* ZrMoS$_{4}$ [R3m]: GFN1-xTB (tight binding) (remark: doubtful: it relaxed to a cell whose proportions differ from the given one's by over 8%) V/N 19.3 A^3/atom
* TiCoBi [F-43m]: PET-OMAD-S (machine-learned potential) V/N 17.5 A^3/atom
* hexagonal vanadium disilicide: DFT (r2SCAN) V/N 12.5 A^3/atom; vs measured: volume 12.82 Å³/atom (diffraction)
* Sc4In2N [I4/mmm]: DFT (r2SCAN) V/N 20.6 A^3/atom
* Hg$_{3}$PbSe$_{4}$ [P-43m]: GAM V/N 35.4 A^3/atom
* HfTiNb8 [Cmmm], +3% biaxial strain in the (010) plane: PET-MAD-S 1.6 (machine-learned potential) V/N 18.9 A^3/atom
* Na$_{2}$MgZrS$_{4}$ [P2/m]: SevenNet-l3i5 (machine-learned potential) V/N 20.5 A^3/atom
* Li$_{3}$TaSe$_{4}$ [P-43m]: DFT (LDA) V/N 28.1 A^3/atom
* YGaF$_{6}$ [Fm-3m], (001) in-plane biaxial strain of +2%: DFT (PBEsol) V/N 17.3 A^3/atom
* Y$_{2}$In$_{2}$Se$_{5}$S [Cm], uniaxial strain ε = -3% along [001]: rVV10 V/N 28.6 A^3/atom
* MgRuPd$_{2}$ [P4/mmm]: hybrid DFT (HSE06) V/N 14.7 A^3/atom
* ordered Mg$_{0.75}$Zn$_{0.25}$O [Pm-3m], (001) in-plane biaxial strain of +2%: PET-MAD-S 1.6 (machine-learned potential) V/N 9.6 A^3/atom
* CsAuClF2 [C2/m]: PET-MAD-S 1.6 (machine-learned potential) V/N 27.0 A^3/atom
* TiAg [P-3m1], 4 + 4 superlattice: EAM (force field) V/N 17.6 A^3/atom; vs measured: TiAg (P4/mmm): volume 17.17 Å³/atom (diffraction)
* ordered Al$_{0.75}$Ga$_{0.25}$N [Amm2]: DFT (PBEsol) V/N 11.1 A^3/atom
* MnPb [P2$_{1}$3]: hybrid DFT (HSE06) V/N 23.8 A^3/atom
* SnGe5N8 [F-43m], -0.8% biaxial strain in the (001) plane: r²SCAN+SOC V/N 10.4 A^3/atom
* Ti$_{4}$InN$_{2}$S [P-6m2]: SevenNet-l3i5 (machine-learned potential) V/N 13.5 A^3/atom
* ordered Sn$_{0.25}$Si$_{0.75}$ [P3m1], P = 2 GPa: PET-OMAD-S (machine-learned potential) V/N 22.6 A^3/atom
* Ni6In2N [Fm-3m]: DFT (PBEsol) V/N 11.7 A^3/atom
* Pb$_{4}$SnSe$_{2}$Te$_{3}$ [R3m], (0001) in-plane biaxial strain of -1.5%: GFN1-xTB (tight binding) V/N 27.2 A^3/atom
* Ge$_{3}$C [P6$_{3}$mc]: DFT (PBEsol) V/N 17.0 A^3/atom
* ordered Sn$_{0.875}$Si$_{0.125}$ [R3m], (11-20) in-plane biaxial strain of +0.75%: DFT (r2SCAN) V/N 33.6 A^3/atom
* Ti$_{3}$Mg$_{2}$ [R-3m], (0001) in-plane biaxial strain of -0.8%: EAM (force field) V/N 19.2 A^3/atom
* TiAl [P21/m]: DFT (r2SCAN) V/N 16.0 A^3/atom
* AlInGa₂S₄Se₂ [No. 1], +2.4% axial strain in the [010] direction: MACE-MPA-0 (machine-learned potential) V/N 25.5 A^3/atom
* TlF (thallium(I) fluoride) [P4/nmm], P = 2 GPa: DFT (LDA) V/N 17.9 A^3/atom; vs measured: TlF (P4/nmm) at ambient pressure: volume 21.91 Å³/atom (diffraction)
* Nb$_{2}$VMo [F-43m]: PET-OMAD-S (machine-learned potential) V/N 15.8 A^3/atom
* Pt4SiGe [Imma]: vdW-DF3-opt2 V/N 15.5 A^3/atom
* Pt$_{5}$Cd [C2/m]: hybrid DFT (HSE06) V/N 15.7 A^3/atom
* TiAsTe [C2/m]: DFT (r2SCAN) V/N 20.3 A^3/atom; vs measured: TiAsTe (Immm): volume 20.00 Å³/atom (153 K, diffraction)
* HfZr3Zn2 [P4mm]: r²SCAN+rVV10 V/N 20.0 A^3/atom